La₂O₂Se in No. 38 was studied in PBE, where its volume equals 22.2 A^3/atom. In the lab, La2O2Se (P-3m1) shows a volume of 20.44 Å³/atom (diffraction).
Within r2SCAN, Mo₂AlKO₈ in No. 164 is found to have a volume of 15.6 A^3/atom.
Within r2SCAN, Ir₅Y₂B₄ in No. 69 is found to have a volume of 13.8 A^3/atom.
Within r2SCAN, TiFe2 in I4/mmm is found to have a volume of 13.2 A^3/atom. When TiFe2 (P63/mmc) is measured, the volume is 13.00 Å³/atom (diffraction).
Within PBE, GaGeTe in R-3m is found to have a volume of 31.0 A^3/atom.
CaPb(CO3)2 in R-3 was studied in r2SCAN+rVV10, where its volume equals 13.2 A^3/atom.
Within r2SCAN, AlBeIrRh in No. 139 is found to have a volume of 12.1 A^3/atom.
Within r2SCAN+rVV10, BeBiCl₅ in No. 15 is found to have a volume of 26.3 A^3/atom.
AlCu₅Mn₂ in No. 123 was studied in r2SCAN, where its volume equals 12.6 A^3/atom.
PrAsTe in No. 62 was studied in r2SCAN, where its volume equals 28.0 A^3/atom. In the lab, PrAsTe (Pnma) shows a volume of 26.90 Å³/atom (153 K, diffraction).
Within r2SCAN, Ni₄CoTh in No. 38 is found to have a volume of 13.8 A^3/atom.
Within r2SCAN+rVV10, Y₂Pm₃S₄ in No. 164 is found to have a volume of 24.1 A^3/atom.